We ran DFT (PBEsol) on hexagonal SnAuSc (space group P6$_{3}$mc, no. 186) (remark: doubtful) and found that its ρ$_{ph}$(300 K) in the ab plane is 36.23 μΩ cm, its phonon-limited electrical resistivity ρ$_{c}$ at 300 K is 93.00 μΩ cm, its e-ph coupling constant is 0.111 and its electron mean free path at 300 K is 22.79 nm.
When Pb2SnS3 (space group Immm) (+0.5% biaxial strain in the (010) plane) is calculated with BLYP, the average volume per atom is 28.5 Å^3/atom.
We ran hybrid DFT (HSE06) on hexagonal AlB$_{2}$ (space group P6/mmm, no. 191) and found that its DOS near E$_{F}$ (about ±0.2 eV) is 0.108 states/eV per atom.
When InGaS2 (space group R3m) is calculated with DFT (LDA), the m$_{h}$* (harmonic average over directions) is 0.264 m₀, the Hill shear modulus is 21.59 GPa, the modulus of elasticity (Hill average) is 54.36 GPa, the C11 is 97.33 GPa and the C12 is 30.15 GPa.
We ran HISS on tetragonal SnScMg$_{2}$ (space group P4/mmm, no. 123) (under an applied pressure of 6 GPa) and found that its min. optical phonon freq. at Γ (imag. as negative) is 166.3 cm-1.
We ran rSCAN on trigonal ordered In$_{1.5}$Ga$_{0.5}$Sb (space group P-3m1, no. 164) and found that its DOS near E$_{F}$ (about ±0.4 eV) is 0.353 states/eV per atom and its mixing energy relative to In$_{2}$Sb and Ga$_{2}$Sb in the P63/mmc structure is 11.46 meV per atom.
When cubic MnF$_{3}$ (space group Pm-3m, no. 221) is calculated with DFT (r2SCAN), the average volume per atom is 14.0 Å^3/atom. Experiment gives MnF3 (C2/c) a volume of 12.55 Å³/atom (diffraction).
When rhombohedral GeBiSe$_{3}$ (space group R-3, no. 148) is calculated with rVV10, the average volume per atom is 28.6 Å^3/atom.
When rhombohedral AuMo$_{2}$C (space group R-3m, no. 166) is calculated with DFT (PBEsol), the resistivity ρ at 300 K is 31.4 μΩ cm.
When cubic Ag$_{3}$Pt (space group Pm-3m, no. 221) is calculated with vdW-DF2, the DOS near E$_{F}$ (about ±0.2 eV) is 0.287 states/eV per atom and the Fermi-surface average of v$_{F}$ is 9.825 10⁵ m/s.
When Ni2AgCuIn2 (space group P3m1) (-3% biaxial strain in the (11-20) plane) is calculated with HSEsol, the average volume per atom is 14.2 Å^3/atom.
We ran DFT (PBEsol) on rhombohedral H$_{4}$SnNI$_{3}$ (space group R3, no. 146) and found that its Debye temperature from elastic constants is 129.7 K.
We ran DFT (r2SCAN) on tetragonal Cr$_{2}$La$_{2}$O$_{3}$S$_{2}$ (space group I4/mmm, no. 139) (remark: not the ground state) and found that its average volume per atom is 16.5 Å^3/atom.
We ran DFT (r2SCAN) on rhombohedral ZnCdMg$_{2}$O$_{4}$ (space group R-3m, no. 166) (uniaxial strain ∥ [0001]: +2%) and found that its average volume per atom is 10.4 Å^3/atom.
When cubic Zn$_{3}$Hf (space group Pm-3m, no. 221) is calculated with DFT (PBEsol), the theoretical E$_{g}$ is 0.00 eV.
When BaSrLu2Se6 (space group Cm) is calculated with r2SCAN+D3(BJ), the m$_{h}$* (harmonic average over directions) is 0.759 m₀.
When tetragonal ordered GaP$_{0.2}$As$_{0.8}$ (space group I-4m2, no. 119) (biaxially strained by +0.8% in the (001) plane) is calculated with hybrid DFT (HSE06), the theoretical smallest valence-to-conduction band gap at the same k-point is 1.414 eV, the strain energy is 1.146 meV per atom and the average in-plane normal stress (+ tensile, − compressive) is 1.013 GPa. In the lab, unstrained GaP0.2As0.8 (alloy, F-43m) shows a band gap of 1.65 eV (300 K, direct, electroreflectance).
When Lu3ScSe3O4 (space group Amm2) (on the lattice of Lu3ScS3O4) is calculated with DFT (PBEsol), the min. optical phonon freq. at Γ (imag. as negative) is 51.56 cm-1.
We ran DFT (r2SCAN) on MgZn3S2Te2 (space group C2) (+0.8% uniaxial strain along [100]) and found that its average volume per atom is 24.7 Å^3/atom.
When tetragonal Ti$_{2}$PbCaO$_{6}$ (space group P4mm, no. 99) is calculated with DFT (r2SCAN), the crystallographic density D$_{x}$ is 5.920 g cm⁻³ and the a-axis lattice constant is 3.845 angstrom.
When cubic GeO (space group Fm-3m, no. 225) is calculated with DFT (r2SCAN), the average volume per atom is 13.2 Å^3/atom.
When orthorhombic Zn$_{3}$Se$_{2}$Te (space group Pmm2, no. 25) is calculated with Stillinger-Weber (force field) (remark: without LO-TO splitting), the maximum zone-center phonon frequency (no LO-TO splitting) is 326 cm-1.
We ran hybrid DFT (HSE06) on RbKIn2PbSn (space group Imm2) and found that its average volume per atom is 35.8 Å^3/atom.
When SrYCd4 (space group I-4m2) is calculated with hybrid DFT (HSE06), the average volume per atom is 29.0 Å^3/atom.